1. CaF₂ (Fm3̄m, #225), (001) in-plane biaxial strain of -1%: PBE atomic volume 13.8 Å^3/atom; vs observed: unstrained CaF2 (Fm-3m): volume = 13.50 Å³/atom (100 K, diffraction)
2. W₂MoTa (Pmmm, #47): SevenNet-0 (machine-learned potential) atomic volume 16.5 Å^3/atom
3. Ti₃HfO₈ (C2/m, #12): PBE atomic volume 11.2 Å^3/atom
4. Pb2MoO5 (C2/m), -2% uniaxial strain along [010]: PET-OMat-S (machine-learned potential) atomic volume 18.3 Å^3/atom; vs observed: unstrained Pb2MoO5 (C2/m): volume = 16.98 Å³/atom (diffraction)
5. Zr₂CuScO₆ (I4̄2m, #121): PBEsol atomic volume 12.3 Å^3/atom
6. Al₄CuNi₃ (R3̄m, #166), (0001) in-plane biaxial strain of +1%: SevenNet-l3i5 (machine-learned potential) atomic volume 12.4 Å^3/atom
7. TiHfCSi (Pmn2₁, #31), (001) in-plane biaxial strain of +1.2%: PBEsol atomic volume 13.8 Å^3/atom
8. kesterite-type ZnCu₂GeSe₄: LDA atomic volume 20.7 Å^3/atom; vs observed: ZnCu2GeSe4 (I-42m): volume = 21.73 Å³/atom (diffraction)
9. Al₃Ga₂InSb₆ (P31m, #157), -1.2% axial strain in the [0001] direction: PBE atomic volume 30.6 Å^3/atom
10. Nb₂O₅ (Pmm2, #25): PET-OMat-S (machine-learned potential) atomic volume 13.0 Å^3/atom; vs observed: Nb2O5 (C2/c): volume = 11.91 Å³/atom (diffraction)
11. Al₂SeS (P6̄m2, #187), (0001) in-plane biaxial strain of -2.25%: PBE+D3(BJ) atomic volume 22.2 Å^3/atom
12. InSc₆N₇ (Immm, #71), -1.5% axial strain in the [010] direction: PET-MAD-S 1.6 (machine-learned potential) atomic volume 11.4 Å^3/atom